1. (331) Zr3Rh4Ga8 surface [No. 225]: r2SCAN meta-GGA specific surface energy 1.54 J/m2
2. MgTeO4 [P2/c]: r²SCAN+rVV10 net magnetization 0.00 μ_B/atom
3. Ag3SbS4 [No. 31], interstitial fluorine atom: the study of a defect (r²SCAN, against HSE06's band edges) defect formation energy at mid-gap under the most favorable growth conditions 0.89 eV, interstitial formation energy at mid-gap (elemental reference) -2.15 eV
4. (010) SrPd5Sn3 surface [No. 63]: RPBE specific surface energy 0.65 J/m2
5. Ca3SnSe4 [No. 65]: HSE06 hybrid DFT calculated E_gap 2.42 eV
6. ThTi2O6 [C2/m]: HSE06 with spin-orbit coupling HSE06 direct–fundamental gap difference including SOC 0.23 eV, decrease in the HSE06 bandgap on including SOC 0.07 eV
7. (110) MnCo10B3 surface [No. 225]: r2SCAN meta-GGA specific surface energy 2.51 J/m2
8. Y2Co2Ga [No. 71]: r2SCAN meta-GGA incompressibility 89 GPa
9. rhombohedral potassium metaniobate, neutral missing oxygen atom: r2SCAN meta-GGA change in net spin moment caused by a single vacancy 0.96 μ_B
10. Nb3Te2 [No. 139], no spin: r²SCAN+rVV10 ΔEf -0.42 eV atom⁻¹
11. BaMgBiF [P4/nmm]: r²SCAN+rVV10 mass density 6.13 g/cm3, formation energy with respect to competing phases -22 meV atom⁻¹, cohesive energy 3.98 eV atom⁻¹
12. Ti27BN27 [No. 160], no spin: r2SCAN meta-GGA ΔEf -1.82 eV atom⁻¹
13. CuGeAsTe [No. 31], neutral missing tellurium atom: r²SCAN+rVV10 change in net spin moment caused by a single vacancy 0.00 μ_B
14. 1T-chromium diselenide: r²SCAN+rVV10 mass density 5.73 g/cm3, formation energy with respect to competing phases 44 meV atom⁻¹, cohesive energy 3.69 eV atom⁻¹, electronic DOS g(EF) 0.50 per eV per atom
15. Zn2Mn2Nb2O9 [No. 165]: HSE06 hybrid DFT calculated lowest direct bandgap 3.25 eV
16. 6R-tantalum disulphide: r²SCAN+rVV10 ΔEf -1.20 eV atom⁻¹; vs observed: TaS2 (P63/mmc): formation enthalpy -354 kJ/mol (powder, Kubaschewski's thermochemical tables)
17. Hf3TaO [Pm-3m], (111) surface: r2SCAN meta-GGA specific surface energy 2.09 J/m2
18. BiCd4O(BO3)3 [No. 8]: r²SCAN+rVV10 net magnetization 0.00 μ_B/atom
19. Mg2VN3 [Cmc21]: r²SCAN+rVV10 ΔEf -1.20 eV atom⁻¹
20. Mn5GeSi2 [No. 38]: r2SCAN meta-GGA G-modulus 81 GPa, Young's modulus E 204 GPa
21. Hf2Pt3 [No. 139]: r²SCAN+rVV10 mass density 17.97 g/cm3, formation energy with respect to competing phases 12 meV atom⁻¹, cohesive energy 7.52 eV atom⁻¹, electronic DOS g(EF) 0.40 per eV per atom
22. CrGeO2 [No. 166]: r2SCAN meta-GGA average volume per atom 11.7 Å³/atom
23. Mg24Zn8Te31S [No. 160]: HSEsol calculated band gap with SOC 2.37 eV, mass density 4.20 g/cm3, formation energy with respect to competing phases 22 meV atom⁻¹
24. Zr2V3Ru [No. 194]: r2SCAN meta-GGA average volume per atom 16.5 Å³/atom